With r2SCAN+rVV10, we obtain for orthorhombic ScSI (No. 59) a κ_L along a at 300 K (BTE, r2SCAN) of 6.72 W/mK, a lattice thermal conductivity along the b axis at 300 K (BTE, r2SCAN) of 5.11 W/mK, a c-axis lattice thermal conductivity at 300 K from the Boltzmann transport equation with r2SCAN of 0.70 W/mK, a phonon MFP at 50% of cumulative κ_L at 300 K from the Boltzmann transport equation with r2SCAN of 16.6 nm, a Tr(κ_L)/3 of the isotopically pure material at 300 K (BTE, r2SCAN functional) of 4.19 W/mK and a r2SCAN BTE 4ph share of heat-carrying phonon scattering at T = 300 K of 13.8 %.
With r2SCAN+rVV10, we obtain for tetragonal ordered Mg₀.₂₅Hg₀.₂₅Cd₀.₅Te (No. 121) a κ_L along a at 300 K (BTE, r2SCAN) of 1.32 W/mK, a lattice thermal conductivity along the b axis at 300 K (BTE, r2SCAN) of 1.32 W/mK, a c-axis lattice thermal conductivity at 300 K from the Boltzmann transport equation with r2SCAN of 1.26 W/mK, a phonon MFP at 50% of cumulative κ_L at 300 K from the Boltzmann transport equation with r2SCAN of 54.3 nm, a Tr(κ_L)/3 of the isotopically pure material at 300 K (BTE, r2SCAN functional) of 1.30 W/mK and a r2SCAN BTE 4ph share of heat-carrying phonon scattering at T = 300 K of 31.6 %.
With r2SCAN, we obtain for tetragonal DyAsO₄ (No. 141) a κ_L along a at 300 K (BTE, r2SCAN) of 10.14 W/mK, a lattice thermal conductivity along the b axis at 300 K (BTE, r2SCAN) of 10.14 W/mK, a c-axis lattice thermal conductivity at 300 K from the Boltzmann transport equation with r2SCAN of 12.97 W/mK, a phonon MFP at 50% of cumulative κ_L at 300 K from the Boltzmann transport equation with r2SCAN of 52.1 nm, a Tr(κ_L)/3 of the isotopically pure material at 300 K (BTE, r2SCAN functional) of 11.11 W/mK and a r2SCAN BTE 4ph share of heat-carrying phonon scattering at T = 300 K of 5.0 %.
Calculations on monoclinic Sc₂Si₂O₇ (No. 14) with r2SCAN yield a κ_L along a at 300 K (BTE, r2SCAN) of 7.98 W/mK, a lattice thermal conductivity along the b axis at 300 K (BTE, r2SCAN) of 7.55 W/mK, a c-axis lattice thermal conductivity at 300 K from the Boltzmann transport equation with r2SCAN of 8.22 W/mK, a phonon MFP at 50% of cumulative κ_L at 300 K from the Boltzmann transport equation with r2SCAN of 48.4 nm, a Tr(κ_L)/3 of the isotopically pure material at 300 K (BTE, r2SCAN functional) of 7.98 W/mK and a r2SCAN BTE 4ph share of heat-carrying phonon scattering at T = 300 K of 9.0 %. Measurements on Sc2Si2O7 (C2/m) find a thermal conductivity of 9.3 W/(m K) (polycrystal, 295 K, steady-state thermoreflectance).